First-principles data

compound  symmetry  case  functional  theoretical band gap [eV]  experiment
monoclinic AlInS3  Cc  -  DD-r2SCANH with spin-orbit coupling  4.03  -
Al2O2Te  Cmmm  -  DFT-HSE06  1.39  -
cubic barium metastannate  -  -  DFT-HSE06  2.64  band gap = 2.95 eV (cubic perovskite, single crystal, optical transmission)
rock-salt scandium(III) nitride  -  -  DFT-PBE  0.00  band gap = 0.9 eV
tetragonal AgYS2  I41md  -  DFT-HSE06  1.89  -
cubic PbCdLi2  F-43m  -  DFT-r2SCAN  0.00  -
orthorhombic molybdic anhydride  Ima2  -  DFT-HSE06  3.22  MoO3 (orthorhombic alpha-MoO3, Pnma): band gap = 3.2 eV
rock-salt vanadium(IV) carbide  -  -  r2SCAN+rVV10  0.00  band gap = 0 eV (NaCl type, a metal, no gap)
MgBeSe2  I-42d  -  DFT-HSE06  3.62  -
triclinic NiBeF6  P-1  -  DFT-HSE06  3.32  -
trigonal germanium(II) sulfide  P-3m1  -  DFT-HSE06  1.99  GeS (orthorhombic): band gap = 1.6 eV (indirect)
orthorhombic NpLiO4  Cmmm  -  r2SCAN+rVV10  1.18  -
monoclinic InSr2N  Pm  -  DFT-HSE06  0.00  -
orthorhombic CdBa2As2  Pmmn  -  DFT-HSE06  0.99  -
trigonal cadmium difluoride  P-3m1  -  DFT-HSE06  5.02  CdF2 (Fm-3m): band gap = 8.0 eV (approximate value)
monoclinic NiLuF7  P21  spin-paired calculation  r2SCAN+U  1.89  -